| Crystal | Space group | System | experiment | Functional | Result |
|---|---|---|---|---|---|
| trigonal SrAl₂C₂ | P3̄m1 | - | - | r2SCAN+SOC | electron band mass 0.36 m_0 |
| orthorhombic Nb₂VCN₂ | Amm2 | - | - | HISS | cell volume per atom 10.0 Å³ per atom |
| rhombohedral NiGeSb | R3̄m | - | - | PET-OMat-S (machine-learned potential) | lowest zone-centre optic mode frequency (negative when imaginary) 28.08 cm⁻¹ |
| monoclinic ScYTa₂O₈ | P2 | - | - | DFT-PBEsol | formation energy per atom -3.28 eV atom⁻¹ |
| tetragonal RbCsZnO₂ | I4mm | - | - | BLYP | electron band mass 0.51 m_0 |
| SiO2 | I-4 | - | SiO2 (α-quartz): formation enthalpy = -910.7 kJ/mol (298 K, assessed for consistency with phase equilibria) | MACE-MPA-0+D3(BJ) (machine-learned potential) | formation energy per atom -2.98 eV atom⁻¹ |
| Ni2SiO4 | Fd-3m | +1.6% biaxial strain in the (110) plane | unstrained Ni2SiO4 (Fd-3m): volume = 9.30 Å³/atom (293 K, diffraction) | DFT-r2SCAN | cell volume per atom 9.5 Å³ per atom |
| SnGeSe4 | C2/m | -0.75% biaxial strain in the (100) plane | - | N12-SX | computed direct band gap 1.038 eV |
| cubic PtCu | Pm3̄m | - | - | HISS | computed E_gap 0.00 eV |
| trigonal Mg₂ZnSSe₂ | P3m1 | on the lattice of Cd2ZnSSe2 | - | DFT-PBEsol | lowest zone-centre optic mode frequency (negative when imaginary) 31.49 cm⁻¹ |
| tetragonal CaLaCeZn | I4/mmm | - | - | DFT-PBEsol | crystal density 5.290 g cm⁻³; average nearest-neighbour interatomic distance 3.215 Å; unit-cell parameter a 5.376 Å; c-axis lattice parameter 16.71 Å; average of the 5 shortest interatomic distances from the Ce site 3.050 Å |
| hexagonal LiICl₂ | P6₃/mmc | - | - | DFT-HSE06 | formation energy per atom -1.02 eV atom⁻¹ |